Compound & Space group & Case & measured & Functional & Remark & Result \\
\hline
CaAgP & P-62m & (10-10) surface, 18.3 Å film & - & GGA-PBE & - & surface energy 0.95 J/m^2 \\
SnSi₃Ge₄ & No. 8 & neutral missing Ge atom (site 6 of 8), 48-atom cell, from the pure elements & - & vdW-DF-cx & doubtful: it includes the strain energy of another functional's geometry & ΔEf 2.33 eV \\
Mg2CdZnS2O2 & Pm & - & - & r2SCAN meta-GGA & - & cell volume per atom 17.1 Å³ per atom \\
Sc₃AlN₄ & No. 215 & - & - & GGA-PBEsol & - & direction-averaged optical dielectric constant 6.347 \\
Hf₄CN₃ & No. 221 & - & - & GGA-PBE & - & DOS within ~0.4 eV of EF 0.252 states/eV per atom \\
anatase-type ZrO2 & I41/amd & (001) surface, 5.3 Å film & ZrO2 (phase not stated): electron affinity = 2.5 eV & GGA-PBEsol & - & conduction band minimum below the vacuum level 2.37 eV \\
Al & Fm-3m & neutral N interstitial, 36-atom cell, from the pure elements & - & MACE-MPA-0 (machine-learned potential) & - & ΔEf -1.14 eV \\
half-Heusler TiPtGe & F-43m & neutral Ge-on-Pt antisite, 24-atom cell, from the pure elements & - & GGA-PBE & doubtful & ΔEf 4.73 eV \\
Co & Fm-3m & - & volume = 11.13 Å³/atom (diffraction) & GGA-PBE & doubtful & cell volume per atom 10.3 Å³ per atom \\
SnPbO2 & P4mm & - & - & PET-OMat-S+D3(BJ) (machine-learned potential) & - & Voigt–Reuss–Hill shear modulus 25.26 GPa; modulus of elasticity (Hill average) 61.83 GPa \\
CuPt-type InAlP₂(112̄0) & - & 8.1 Å film & - & HSE06@PBE & - & conduction band minimum below the vacuum level 3.77 eV \\
low cristobalite (SiO₂) & - & (100) surface, 10.1 Å film & SiO2 (amorphous): mean surface energy = 0.26 J/m² (296 K, total surface energy (enthalpy), heat of solution) & MACE-MPA-0+D3(BJ) (machine-learned potential) & - & surface energy 2.05 J/m^2 \\
LiBeAs & P4/nmm & (100) surface, 11.2 Å film & - & SCAN & - & theoretical minimum direct energy gap 1.957 eV \\
HfZn₂Ge & No. 123 & neutral missing Ge atom, 32-atom cell & - & GGA-PBEsol & - & mean outward NN displacement Δr around the defect -0.069 Å; greatest distance moved by any host atom 0.135 Å \\
Li₄I₃Cl & No. 221 & - & - & GGA-PBE & - & bulk modulus B 21 GPa \\
InAlAsBi & No. 25 & neutral antisite In on the Al sublattice, 32-atom cell, from the pure elements & - & vdW-DF-cx & doubtful: it includes the strain energy of another functional's geometry & ΔEf 0.32 eV \\